{"formula": "NbLaBa2O6", "sg": "No. 87", "xc": "r2SCAN+rVV10", "formation energy [eV/atom]": -3.36}
{"formula": "SnSi6C2Ge5", "sg": "No. 160", "xc": "MACE-MPA-0 (machine-learned potential)", "K0 [GPa]": 83}
{"formula": "TlSrBaRbI6", "sg": "No. 146", "xc": "r²SCAN", "effective mass of electrons [m0]": 1.02}
{"formula": "Pb3Mg3Se5Te", "sg": "P3m1", "case": "on the lattice of Cd3Mg3Se5Te", "xc": "MACE-MPA-0 (machine-learned potential)", "remark": "without LO-TO splitting", "highest Γ-point phonon frequency [1/cm]": 314}
{"formula": "Pt2Mo", "sg": "No. 71", "xc": "BEEF-vdW", "frequency of the lowest Γ-point optical mode (negative values denote imaginary frequencies) [1/cm]": 104.0}
{"formula": "GaNb5", "sg": "No. 65", "xc": "r2SCAN+SOC", "mean atomic volume [Å³ per atom]": 17.5}
{"formula": "Tl2Ba2O5", "sg": "No. 46", "case": "(001) in-plane biaxial strain of +1.2%", "xc": "r2SCAN+SOC", "mean atomic volume [Å³ per atom]": 18.4, "measured": "unstrained Tl2Ba2O5 (Pnma): volume = 18.17 Å³/atom (diffraction)"}
{"formula": "AlZn2Ni3", "sg": "No. 65", "xc": "PET-OMat-S (machine-learned potential)", "K0 [GPa]": 152}
{"formula": "Bi2CdCa2", "sg": "No. 36", "xc": "PET-OMat-S (machine-learned potential)", "K0 [GPa]": 29}
{"formula": "SiGeBi2Se6", "sg": "No. 157", "xc": "LDA", "formation energy [eV/atom]": -0.34}
{"formula": "t-Se", "case": "(10-10) in-plane biaxial strain of -2.25%", "xc": "vdW-DF2", "remark": "without LO-TO splitting", "highest Γ-point phonon frequency [1/cm]": 200, "measured": "unstrained Se (trigonal, P3121): highest zone-centre phonon = 233 cm⁻¹ (vibrational spectroscopy)"}
{"formula": "Cd2ZnMg3Cl6", "sg": "No. 12", "xc": "HSE06", "formation energy [eV/atom]": -1.33}
{"formula": "ZnAuNd2Si2", "sg": "No. 187", "case": "under 4 GPa pressure", "xc": "r²SCAN", "density of states within about 0.2 eV of the Fermi energy [states/eV per atom]": 1.538, "near-EF spin polarization [%]": 93.13, "maximum atom-resolved spin moment [μB]": 3.084}
{"formula": "K2CdFCl3", "sg": "Immm", "xc": "PBEsol", "harmonic mean of the directional hole effective masses [m0]": 0.921, "Voigt–Reuss–Hill shear modulus [GPa]": 10.60, "aggregate Young's modulus Y (VRH) [GPa]": 28.26, "highest phonon frequency at q = 0 for the cell used in the calculation [1/cm]": 398.5, "Poisson's ratio (Hill)": 0.333, "longitudinal acoustic velocity (polycrystalline average) [km s⁻¹]": 3.801}
{"formula": "PbIn2Br2I2", "sg": "No. 12", "case": "(100) in-plane biaxial strain of +2.4%", "xc": "r²SCAN", "remark": "without LO-TO splitting", "highest Γ-point phonon frequency [1/cm]": 112}
{"formula": "AlB2As3", "sg": "P3m1", "xc": "rMS-RPBEl", "mean atomic volume [Å³ per atom]": 16.9}